r2SCAN+rVV10 gives C10H6CoN6NaO8 (P-1) a bulk elastic modulus of 25 GPa.
r2SCAN+rVV10 predicts that Sn3S2Cl2 (C2/m) has a volume per atom of 26.8 Å^3/atom.
r2SCAN+rVV10 predicts that Cs2BaNp2S7 (I4/mmm) has a mean Bader charge on cesium atoms of 0.82 e, a mean Bader charge on barium atoms of 1.57 e, a mean Bader charge on neptunium atoms of 2.02 e and a mean Bader charge on sulfur atoms of -1.04 e.
DFT-HSE06 gives Tl2Hg3Se4 (C2/c) a computed band gap E_g of 1.77 eV. Measurements on it find an optical gap of 1.57 eV (at an unstated temperature).
DFT-r2SCAN gives ScPd2 (Pnma) an orbital-resolved DOS at E_F for Sc 3d (eV⁻¹ per Sc atom) of 0.51 and an orbital-resolved DOS at E_F for Pd 4d (eV⁻¹ per Pd atom) of 0.13.
DFT-r2SCAN gives Nb6VFe (I4/mmm) a first-neighbor distance r(Nb–Fe) of 2.75 Å, a first-neighbor distance r(Nb–V) of 2.75 Å and a closest Nb–Nb contact distance of 2.80 Å.
DFT-r2SCAN predicts that Mn3Ru4Al (Pmmm) has a bulk elastic modulus of 211 GPa.
DFT-r2SCAN gives MnRh6SiAs3 (P-6m2) an elastic stiffness constant C11 of 310 GPa, an elastic stiffness constant C12 of 155 GPa, an elastic stiffness constant C13 of 161 GPa, an elastic stiffness constant C33 of 254 GPa and an elastic stiffness constant C44 of 58.9 GPa.
r2SCAN+rVV10 gives YAsS3 (Ama2) a G of 11.0 GPa, a Young's modulus of 28.5 GPa, a Poisson coefficient of 0.30, a mass density of 3.21 g cm⁻³, a bulk modulus B of 19.0 GPa and a universal elastic anisotropy index of 7.4.
r2SCAN+rVV10 predicts that Zn2PaBr8 (C2/m) has a mean Bader charge on zinc atoms of 1.01 e, a mean Bader charge on protactinium atoms of 2.30 e and a mean Bader charge on bromine atoms of -0.54 e.
r2SCAN+rVV10 gives CsTl2ScI6 (R3) a main component V_zz of the EFG tensor at Cs of 2.81 ×10²¹ V/m², a η_Q(Cs) of 0.00, a Cs quadrupolar coupling constant C_Q (absolute value) of 0.233 MHz, a position of the highest-frequency peak in the cesium NQR spectrum of 0.050 MHz, a main component V_zz of the EFG tensor at Sc of -0.24 ×10²¹ V/m² and a η_Q(Sc) of 0.00.
DFT-r2SCAN predicts that La2RhCu3Sn4 (P-4m2) has a real relative permittivity (n² − k²) at 633 nm of -4.6 and an imaginary dielectric function ε_2(633 nm) of 18.
DFT-r2SCAN gives Nb3Co4B7 (Cmcm) an imaginary part of the interband dielectric function at 0.5 eV of 80, an imaginary part of the interband dielectric function at 0.75 eV of 52, an imaginary part of the interband dielectric function at 1 eV of 43, an imaginary part of the interband dielectric function at 1.25 eV of 34, an imaginary part of the interband dielectric function at 1.5 eV of 31 and an imaginary part of the interband dielectric function at 2 eV of 23.
DFT-r2SCAN predicts that RbSb(AsO4)2 (R-3) has a CBM effective mass of 0.63 mₑ.
DFT-r2SCAN gives La6Sn2Si (Amm2) a formation energy from the elements of -0.69 eV atom⁻¹.
r2SCAN+U predicts that Sr3FeTc2O9 (P-3m1) has a n(Fe 3d) per atom summed over filled states of 5.7, an occupied Fe 3d band centre relative to E_F of -6.68 eV, a n(Tc 4d) per atom summed over filled states of 4.7, an occupied Tc 4d band centre relative to E_F of -4.39 eV, a n(O 2p) per atom summed over filled states of 5.1 and an occupied O 2p band centre relative to E_F of -4.10 eV.
r2SCAN+U gives melilite-type Ca2CoSi2O7 a n(Co 3d) per atom summed over filled states of 7.2, an occupied Co 3d band center relative to the valence band maximum of -2.27 eV, a n(Si 3p) per atom summed over filled states of 0.9, an occupied Si 3p band center relative to the valence band maximum of -5.06 eV, a n(O 2p) per atom summed over filled states of 5.2 and an occupied O 2p band center relative to the valence band maximum of -3.56 eV.
DFT-r2SCAN predicts that Y3Ga4Al7 (C2/m) has an elastic stiffness constant C44 of 61.0 GPa, an elastic stiffness constant C55 of 39.4 GPa, an elastic stiffness constant C66 of 59.1 GPa, an elastic stiffness constant C15 of -13.7 GPa, an elastic stiffness constant C25 of 4.5 GPa and an elastic stiffness constant C35 of 6.4 GPa.
DFT-r2SCAN predicts that Ca2CeZrN4 (P2/m) has an energy offset between the first and second valence bands of 0.24 eV.
DFT-r2SCAN gives TaVB4 (Immm) a main component V_zz of the EFG tensor at Ta of 6.63 ×10²¹ V/m², a η_Q(Ta) of 0.23, a Ta quadrupolar coupling constant C_Q (absolute value) of 508 MHz, a position of the highest-frequency peak in the tantalum NQR spectrum of 108 MHz, a main component V_zz of the EFG tensor at V of 1.71 ×10²¹ V/m² and a η_Q(V) of 0.50.
r2SCAN+rVV10 predicts that Ca4Bi2O (P2_1/m) has a mean atoms-in-molecules (AIM) basin volume for Ca of 16.0 Å³, a mean atoms-in-molecules (AIM) basin volume for Bi of 59.8 Å³ and a mean atoms-in-molecules (AIM) basin volume for O of 16.7 Å³.
DFT-r2SCAN predicts that Pd6InSb2 (P-62m) has a Sb quadrupolar coupling constant C_Q (absolute value) of 230 MHz and a position of the highest-frequency peak in the antimony NQR spectrum of 69.1 MHz.
DFT-r2SCAN predicts that Pd6AuAl2 (Fmmm) has an imaginary part of the interband dielectric function at 0.5 eV of 43, an imaginary part of the interband dielectric function at 0.75 eV of 31, an imaginary part of the interband dielectric function at 1 eV of 27, an imaginary part of the interband dielectric function at 1.25 eV of 22, an imaginary part of the interband dielectric function at 1.5 eV of 19 and an imaginary part of the interband dielectric function at 2 eV of 14.
r2SCAN+U+rVV10 gives RbYCoCl6 (C2) a volume per atom of 30.0 Å^3/atom.